Calculated properties

[r²SCAN] Na6OTe2 in P-3m1: atomic volume = 23.2 Å³/atom
[r²SCAN] tetragonal HfGeS in I4/mmm: atomic volume = 17.4 Å³/atom [measured: HfGeS (P4/nmm): volume 17.25 Å³/atom (diffraction)]
[r²SCAN] trigonal K3Tl(SO4)2 in P-3m1: atomic volume = 17.1 Å³/atom
[r²SCAN] TiVFe in Cmcm: atomic volume = 13.4 Å³/atom
[r²SCAN+rVV10] BaTe5 in Cmmm: atomic volume = 33.4 Å³/atom
[r²SCAN] Ru2TaSn in I4/mmm: atomic volume = 16.0 Å³/atom
[r²SCAN] orthorhombic Mg4PdGa2 in Cmmm: atomic volume = 18.8 Å³/atom
[r²SCAN+U] trigonal CsNiGaF6 in P312: atomic volume = 17.3 Å³/atom
[r²SCAN] tetragonal La2Rh3PtSi4 in P-4m2: atomic volume = 17.7 Å³/atom
[r²SCAN+U] orthorhombic MnO(SO4) in Pnma: atomic volume = 10.8 Å³/atom
[r²SCAN+rVV10] trigonal RbAgRhCl6 in P312: atomic volume = 28.6 Å³/atom
[r²SCAN] monoclinic Bi5In2O12 in C2/m: atomic volume = 14.5 Å³/atom
[r²SCAN+rVV10] rhombohedral InSb2Se in R3m: atomic volume = 28.6 Å³/atom
[r²SCAN] tetragonal EuYIn2 in P4/mmm: atomic volume = 28.4 Å³/atom
[r²SCAN] cubic MgRhSb in F-43m: atomic volume = 19.9 Å³/atom
[r²SCAN+U] rhombohedral Mn2O3 in R-3: atomic volume = 10.3 Å³/atom [measured: Mn2O3 (Ia-3): volume 10.43 Å³/atom (diffraction)]